crystal, space group, system, theory, remark, result, experimental value
MoNiSi (molybdenum nickel silicide), F-43m, on the lattice of NbNiSi, MACE-MPA-0 (machine-learned potential), -, longitudinal speed of sound in a polycrystal 5.867 km/s; transverse speed of sound in a polycrystal 2.635 km/s; elastic Debye temperature 358.3 K, -
Au₂SnS₃ (gold tin sulfide), Imm2, -, PET-MAD-S 1.6 (machine-learned potential), -, volume 23.7 Å³/atom, -
GeSn₂N₄, Pm, at 2 GPa, DFT (PBEsol), -, longest distance from Sn to its first shell of neighbours 2.113 Å; change in volume -2.126 %, -
ScCuF₂Br₂, P4mm, -, BLYP, doubtful: it includes the strain energy of another functional's geometry, formation energy -2.19 eV/atom, -
ReWS₂Te₂, P-6m2, -, r2SCAN+D3(BJ), -, formation energy -0.21 eV/atom, -
Co, Fm-3m, -, MACE-MPA-0 (machine-learned potential), -, volume 10.9 Å³/atom, "volume 11.13 Å³/atom (291 K, diffraction)"
TiSi₂O₆, C222, -, DFT-LDA, -, calculated smallest direct gap 4.327 eV, -
SnSi5C6, P3m1, -4.5% uniaxial strain along [0001], HSEsol, -, calculated smallest direct gap 3.220 eV, -
intermetallic CaAlMn₂Bi₄, Pmm2, -, DFT (PBEsol), -, largest spin moment on one atom 3.177 μB, -
Zr₂GeSiS₂, P-4m2, -, DFT (PBEsol), -, formation energy -1.31 eV/atom, -
intermetallic SrAl₄, I4/mmm, "+1.6% biaxial strain in the (100) plane, other dimensions held", DFT (PBEsol), without LO-TO splitting, highest zone-center phonon 348 cm-1, -
BaLaSn₂O₆ (barium lanthanum tin oxide), R32, -, DFT (PBE), -, density of states within about 0.2 eV of the Fermi level 0.106 states/eV per atom, -